DFT results

Within r2SCAN, orthorhombic AuGa (Pnma, No. 62) is found to have a cell volume per atom of 17.7 Å^3/atom. In experiments on AuGa (Pnma), the volume is 17.14 Å³/atom (diffraction).